First-principles data

Within HSE06, Cs2PoBrCl5 (I4mm, No. 107) (+3% (100) biaxial strain, out-of-plane dimension fixed) is found to have a calculated bandgap energy of 4.01 eV.
Within HSE06, cubic Ir$_{4}$ZrHf$_{3}$As$_{4}$ (P$\bar{4}$3m) is found to have a calculated bandgap energy of 0.47 eV.
tetragonal KMg$_{4}$SbBi$_{2}$ (P4/mmm) was studied in WC, where its calculated bandgap energy equals 0.65 eV.
Within PBEsol, Ac2Lu2Te5S (Cm) is found to have a calculated bandgap energy of 0.00 eV.
trigonal Ba$_{2}$H$_{3}$Cl (P$\bar{3}$m1) was studied in LDA, where its calculated bandgap energy equals 1.59 eV.
beta-Ga$_{2}$O$_{3}$ was studied in HSE06, where its calculated bandgap energy equals 4.11 eV. Measurements on it find a band gap of 4.7 eV (beta (monoclinic), XPS O 1s energy loss).
tetragonal Mo$_{4}$W$_{5}$ (I4/mmm) (under 2.5 GPa) was studied in r2SCAN+SOC, where its calculated bandgap energy equals 0.00 eV.
monoclinic Bi$_{3}$In$_{2}$Ga$_{3}$Sb$_{2}$ (C2) was studied in PBEsol+D3(BJ), where its calculated bandgap energy equals 0.00 eV.
monoclinic HfSn$_{2}$GeN$_{4}$ (Cm) was studied in r²SCAN, where its calculated bandgap energy equals 1.49 eV.
monoclinic Ag$_{2}$CuAu$_{3}$ (C2/m) (ε_[010] = -1.5%, uniaxial) was studied in MGGAC, where its calculated bandgap energy equals 0.00 eV.
Within evGW@r2SCAN, tetragonal In$_{2}$CuLiSe$_{4}$ (I$\bar{4}$2m) is found to have a calculated bandgap energy of 1.04 eV. When In2CuLiSe4 (alloy, I-42d) is measured, the band gap is 1.5 eV.
AuAg2 (C2/m) (-2.25% biaxial strain in the (001) plane) was studied in r2SCAN+D3(BJ)-ATM, where its calculated bandgap energy equals 0.00 eV.
hexagonal AlKPH (P6$_{3}$mc) was studied in HSE06, where its calculated bandgap energy equals 3.10 eV.
cubic Pd$_{3}$Cr (Pm$\bar{3}$m) (lattice parameters set to CrRh$_{3}$ values) was studied in r²SCAN, where its calculated bandgap energy equals 0.00 eV.
Within HSE06, tetragonal NiZr$_{4}$Ge (I422) is found to have a calculated bandgap energy of 0.00 eV.
tetragonal TaLiN$_{2}$ (I$\bar{4}$2d) was studied in PBEsol, where its calculated bandgap energy equals 1.96 eV.